Q: What does MACE-MPA-0 (machine-learned potential) give for CuGaC₂O₆ (R-3)?
A: The volume per atom is 10.1 Å³ per atom.

Task: estimate the PBE result for BaSrReSnO₆ (P3m1).
Answer: volume per atom 21.0 Å³ per atom

Q: What does SevenNet-0 (machine-learned potential) give for ordered Ga₀.₅Al₀.₅As₀.₅Sb₀.₅ (Pm)?
A: The K_0 is 49 GPa.

Q: What does GFN1-xTB (tight binding) give for In₇P₅As₂ (Imm2) (ordering with Imm2 symmetry, 43% of pairs unlike)?
A: The volume per atom is 27.0 Å³ per atom.

Q: What does r²SCAN+rVV10 give for In₂NP (P-3m1)?
A: The density of states within about 0.2 eV of the Fermi energy is 0.337 states/eV per atom and the average v_F is 7.442 10⁵ m/s.

Q: What does PBE give for ordered Ta₀.₅Nb₁.₅CN (R-3m) ((0001) in-plane biaxial strain of +0.8%)?
A: The volume per atom is 11.1 Å³ per atom.

Q: What does rev-vdW-DF2 give for 1T-SnSe2 (P-3m1)?
A: The hole eff. mass (directional harmonic avg.) is 0.587 m_0.

Task: estimate the rev-vdW-DF2 result for zinc germanium nitride (P-6m2).
Answer: cell length a 3.298 Å, lattice parameter c 5.539 Å, density 5.282 g/cm3 and nearest-neighbor distance averaged over all atoms 1.904 Å

Task: estimate the r2SCAN result for CdHgZn2S4 (Cm) (-1.2% biaxial strain in the (010) plane).
Answer: longest center-to-vertex distance in the Hg coordination polyhedron 2.534 Å and strain perpendicular to the (010) plane 1.299 %

Task: estimate the PBEsol result for SrCu2TiSe4 (Ama2).
Answer: calculated minimum direct energy gap 1.000 eV

Q: What does r2SCAN give for fluorite-type Al2Cu (Fm-3m)?
A: The K_0 is 107 GPa.
As measured, Al2Cu (I4/mcm) has a bulk modulus of 113.4 GPa (4.2 K, ultrasonic pulse-echo).

Task: estimate the PET-MAD-S 1.6 (machine-learned potential) result for In₂AlAs₂Sb (P3m1) (pressurized to 2 GPa).
Answer: volume per atom 27.6 Å³ per atom

Task: estimate the vdW-DF result for ordered Si₀.₅Ge₀.₅ (Pmm2).
Answer: volume per atom 23.3 Å³ per atom

Task: estimate the vdW-DF-cx result for Ni2InSn (Fm-3m) (+1% biaxial strain in the (001) plane).
Answer: density of states within about 0.2 eV of the Fermi energy 0.322 states/eV per atom, average v_F 8.023 10⁵ m/s, total energy per atom referenced to zero strain 1.335 meV per atom and average of the two in-plane principal stresses (tension taken as positive) 1.311 GPa

Q: What does r²SCAN+D3(BJ) give for SnGeSSe3 (P3m1) (+1% uniaxial strain along [1-100])?
A: The volume per atom is 23.9 Å³ per atom.

Task: estimate the LDA result for CrFeSeTe (P3m1).
Answer: average v_F 2.871 10⁵ m/s and highest spin magnetic moment among all atomic sites 2.922 Bohr magnetons